tetragonal MoFePb₂O₆ [I4/m, tetragonal] was studied in r²SCAN, where its mean atomic volume equals 13 Å^3/atom.
Within BLYP+D3, tetragonal CClN [I4mm, tetragonal] (at 1.5 GPa) is found to have a mean atomic volume of 20 Å^3/atom. As measured, CClN (Pmmn) at ambient pressure has a volume of 21.63 Å³/atom (diffraction).
tetragonal RuTiHf₂ [P4/mmm, tetragonal] (+1.5% biaxial strain in the (001) plane) was studied in TPSS, where its mean atomic volume equals 18 Å^3/atom.
Within r²SCAN, trigonal InCuRbF₆ [P312, trigonal] is found to have a mean atomic volume of 18 Å^3/atom.
tetragonal W₅Nb₄ [I4/mmm, tetragonal] was studied in HSE, where its mean atomic volume equals 17 Å^3/atom.
Within PET-OMat-S (machine-learned potential), tetragonal Mn₅Sc₄Y [P4/mmm, tetragonal] is found to have a mean atomic volume of 19 Å^3/atom.
Within PET-OMat-S (machine-learned potential), tetragonal GaAl₃Y₂N₆ [P4mm, tetragonal] (at 5 GPa) is found to have a mean atomic volume of 11 Å^3/atom.
rhombohedral Ir₆WMoGe₈ [R3, rhombohedral] (at 8 GPa) was studied in r²SCAN, where its mean atomic volume equals 15 Å^3/atom.